| Crystal | Symmetry | Case | Theory | Remark | Result | expt. |
|---|---|---|---|---|---|---|
| wurtzite ZnO | - | uniaxially strained by +2.25% along [0001] | Tersoff (force field) | without LO-TO splitting | highest phonon wavenumber at q = 0 (without LO–TO splitting) 655 cm⁻¹ | unstrained ZnO (P63mc): highest zone-centre phonon 551.7 cm⁻¹ (single crystal, 10 K, inelastic neutron scattering) |
| Mg2Si | Fm-3m | -2.4% biaxial strain in the (001) plane, other dimensions held | r2SCAN+D3(BJ) | - | strain energy 12.65 meV per atom; average in-plane stress (tensile positive) -4.168 GPa | - |
| Tl2CdCl4 | I4/mmm | - | DFT-r2SCAN | doubtful | harmonic mean of the directional hole effective masses 0.787 m₀ | - |
| TaWMoIr | F-43m | - | MACE-MPA-0 (machine-learned potential) | - | K0 277 GPa | - |
| HfMoC2 | P-4m2 | - | AM05 | - | computed bandgap 0.00 eV | - |
| rock-salt KF | - | at p = 9 GPa | DFT-PBEsol | without LO-TO splitting | highest phonon wavenumber at q = 0 (without LO–TO splitting) 269 cm⁻¹ | KF (Fm-3m) at ambient pressure: highest zone-centre phonon 185.8 cm⁻¹ |
| hexagonal ReB2 | - | - | PET-OMAD-S (machine-learned potential) | - | atomic volume 9.0 Å^3/atom | volume 9.08 Å³/atom (diffraction) |
| fluorite-type PtGa2 | Fm-3m | - | DFT-PBEsol | - | K0 130 GPa | - |
| rock-salt PbTe | - | (001)-plane biaxial strain: +1% | PW91 | - | computed bandgap 0.75 eV | unstrained PbTe (rock salt, Fm-3m): band gap 0.31 eV (300 K) |
| ScInAl2N4 | R3m | - | DFT-PBEsol | - | frequency of the lowest Γ-point optical mode (negative values denote imaginary frequencies) 122.9 cm⁻¹ | - |
| chalcopyrite CuAlS2 | - | - | DFT-PBEsol | - | computed bandgap 1.76 eV | band gap 3.49 eV (chalcopyrite, direct) |
| GaAl2As3 | P3m1 | - | DFT-PBEsol | - | lattice parameter a 4.015 Å; unit-cell parameter c 9.827 Å; volumetric mass density 4.218 g/cm3; average distance from each atom to its closest neighbor 2.457 Å | - |
| ordered Na1.5Li1.5Sb | P-6m2 | - | PET-OMAD-S (machine-learned potential) | - | atomic volume 24.4 Å^3/atom | - |
| LiNCO | R3m | - | DFT-r2SCAN | - | me* 0.69 m₀ | - |
| ZrNbCN | P3m1 | - | DFT-PBEsol | - | mean density of states in a window of roughly ±0.2 eV centred on EF 0.200 states/eV per atom; ⟨vF⟩ 4.837 10⁵ m/s; G_VRH 160.9 GPa; Young's modulus (Voigt–Reuss–Hill average) 405.9 GPa; elastic stiffness constant C11 527.0 GPa; elastic stiffness constant C12 166.0 GPa | - |
| L12 HfRh3 | - | - | SCAN | - | mean density of states in a window of roughly ±0.2 eV centred on EF 0.799 states/eV per atom; ⟨vF⟩ 4.678 10⁵ m/s | - |
| rock-salt CaS | Fm-3m | - | DFT-PBE | - | ΔEf -2.15 eV per atom | formation enthalpy -473.2 kJ/mol (298 K) |
| zinc-blende InP | - | at p = 1.5 GPa | DFT-PBEsol | - | atomic volume 24.9 Å^3/atom | InP (F-43m) at ambient pressure: volume 25.03 Å³/atom (diffraction) |
| ordered Mg3Sb1.5As0.5 | Cm | - | PET-OMAD-S (machine-learned potential) | - | K0 44 GPa | - |
| ScInSi2O7 | C2 | - | DFT-r2SCAN | - | me* 0.54 m₀ | - |
| K4BeSb2 | R-3m | - | PET-OMat-S (machine-learned potential) | - | frequency of the lowest Γ-point optical mode (negative values denote imaginary frequencies) 27.36 cm⁻¹ | - |
| ordered Ga0.5Sc0.5N | R3m | at the lattice parameters of GaAlN2 | optB88-vdW | - | computed direct band gap 3.146 eV | - |
| CuAu-ordered Ga0.5Al0.5N | - | - | DFT (LDA) | - | atomic volume 10.7 Å^3/atom | - |
| InGaN2 | P3m1 | +2.4% biaxial strain in the (0001) plane | HSE06@PBE | - | computed bandgap 1.29 eV | In0.5Ga0.5N (alloy, wurtzite, P63mc): band gap 1.75 eV (film, 295 K, optical absorption) |